tetragonal CdAs$_{2}$ in I4$_{1}$22, no. 98 | r²SCAN | mean lattice thermal conductivity at 300 K 3.524 W/(m K) | lattice thermal conductivity across the c axis at 300 K 2.715 W/(m K) | lattice thermal conductivity along the c axis at 300 K 5.142 W/(m K) | mean lattice thermal conductivity at 300 K with a single isotope of each element 3.549 W/(m K)
orthorhombic Hf$_{3}$TiIr$_{4}$ in Imm2, no. 44 | MACE-MPA-0 (machine-learned potential) (remark: without LO-TO splitting) | highest zone-center phonon 225 cm-1
monoclinic Li$_{2}$ZnThTe$_{4}$ in P2/m, no. 10 | CAM-B3LYP | computed band gap 3.62 eV
tetragonal LaPtGe$_{2}$Al in I4mm, no. 107, on the lattice of LaPtGe2Si | GGA-PBEsol | density of states within about 0.2 eV of the Fermi level 0.383 states/eV per atom
tetragonal MgScZr$_{2}$N in P4/mmm, no. 123, on the lattice of MgScTi2N | MS-PBEl | density of states within about 0.2 eV of the Fermi level 0.429 states/eV per atom
tetragonal NaCd$_{2}$GaSe$_{4}$ in I$\bar{4}$, no. 82 | GGA-PBEsol | volume 27.4 Å³/atom
rhombohedral Be$_{2}$Pb$_{3}$S$_{3}$Se$_{2}$ in R$\bar{3}$m, no. 166 | r²SCAN | density 6.925 g/cm³ | mean distance to the nearest neighbour 2.687 Å | lattice constant a 3.837 Å | lattice constant c 50.42 Å | mean distance from the Be site to its 6 nearest neighbours 2.535 Å
fluorite-type PtSn$_{2}$ in Fm$\bar{3}$m, no. 225 | r2SCAN+SOC | volume 22.6 Å³/atom [lab value: volume 22.25 Å³/atom (diffraction)]
orthorhombic RuIr$_{3}$ in Cmmm, no. 65 | vdW-DF3-opt2 | volume 14.1 Å³/atom
tetragonal AgSc$_{3}$As$_{2}$Se$_{2}$ in P$\bar{4}$m2, no. 115 | DFT-LDA | lowest optical phonon at the zone centre (negative if imaginary) 15.91 cm⁻¹
rhombohedral Nb$_{2}$GaAl$_{3}$ in R$\bar{3}$m, no. 166, at 9 GPa | HSE | density of states within about 0.2 eV of the Fermi level 0.467 states/eV per atom
hexagonal YZrZn$_{6}$ in P$\bar{6}$m2, no. 187 | MACE-MPA-0 (machine-learned potential) | formation energy -0.30 eV/atom
orthorhombic NiAuIn in Imma, no. 74 | r²SCAN | lowest optical phonon at the zone centre (negative if imaginary) 21.65 cm⁻¹
orthorhombic Rb$_{4}$BiAsSb$_{4}$ in Fmm2, no. 42 | PET-MAD-S 1.6 (machine-learned potential) (remark: doubtful: it relaxed to a cell whose proportions differ from the given one's by over 8%) | bulk modulus 11 GPa
AgY2Sc in P4/mmm | PET-MAD-S 1.6 (machine-learned potential) | elastic constant C44 37.11 GPa | Poisson's ratio (Hill average) 0.305 | longitudinal speed of sound in a polycrystal 4.008 km/s | transverse speed of sound in a polycrystal 2.122 km/s | elastic Debye temperature 236.5 K
rhombohedral LaPd$_{2}$Ga in R$\bar{3}$m, no. 166 | GGA-PBEsol | elastic Debye temperature 234.6 K
monoclinic Hf$_{2}$PtSe$_{3}$Te$_{3}$ in Cm, no. 8 | vdW-DF-C09 | computed band gap 0.22 eV
monoclinic BiSbSeTe$_{2}$ in P2/m, no. 10, +1.5% uniaxial strain along [010] | DFT-LDA | volume 30.2 Å³/atom
Al5P2As2Sb in I-4m2 | r²SCAN | formation energy -0.57 eV/atom
CoRhF6 in R-3 | GGA-PBEsol | volume 11.9 Å³/atom
tetragonal Ba$_{3}$Lu$_{2}$O$_{7}$ in I4/mmm, no. 139 | HSE | volume 16.9 Å³/atom
YNiHgGe2 in I-4m2, +1.5% biaxial strain in the (001) plane | HISS | density of states within about 0.2 eV of the Fermi level 0.180 states/eV per atom | energy relative to the unstrained cell 4.445 meV/atom | mean in-plane stress, positive in tension 2.400 GPa
orthorhombic Ca$_{2}$Rh$_{3}$Ni$_{2}$B$_{4}$ in Fmmm, no. 69 | r²SCAN | formation energy -0.52 eV/atom
beta-MgAgSb in P4/nmm | SCAN+rVV10 | density of states within about 0.2 eV of the Fermi level 0.115 states/eV per atom
trigonal In$_{3}$GaB$_{2}$P$_{6}$ in P3m1, no. 156 | WC (remark: doubtful: it includes the strain energy of another functional's geometry) | formation energy 0.03 eV/atom
orthorhombic BaSrCd$_{4}$Ag$_{2}$Zn$_{2}$ in Amm2, no. 38 | HISS | density of states within about 0.4 eV of the Fermi level 0.490 states/eV per atom | highest zone-centre vibration of the computed cell 164.1 cm⁻¹
NiCuZnAl in F-43m, on the lattice of PdCuZnAl | GGA-PBEsol | density of states within about 0.2 eV of the Fermi level 0.360 states/eV per atom | mean Fermi velocity 8.831 10⁵ m/s | largest spin moment on one atom 0.000 μB
trigonal Au$_{2}$CrO$_{2}$ in P$\bar{3}$m1, no. 164, -0.5% biaxial strain in the (0001) plane | HISS (remark: doubtful) | density of states within about 0.2 eV of the Fermi level 0.157 states/eV per atom
orthorhombic V$_{5}$Ru in Cmmm, no. 65 | RPA@r2SCAN | formation energy -0.24 eV/atom
triclinic Ag$_{2}$HgSnS$_{2}$TeSe in P1, no. 1 | r²SCAN (remark: doubtful: the gap is so narrow that the bands may be crossed or inverted) | computed band gap 0.07 eV
monoclinic Sr$_{2}$CuPbTe$_{4}$ in P2/m, no. 10 | HSE | formation energy -0.90 eV/atom
trigonal NaKSeS in P3m1, no. 156 | GGA-PBEsol | volume 27.8 Å³/atom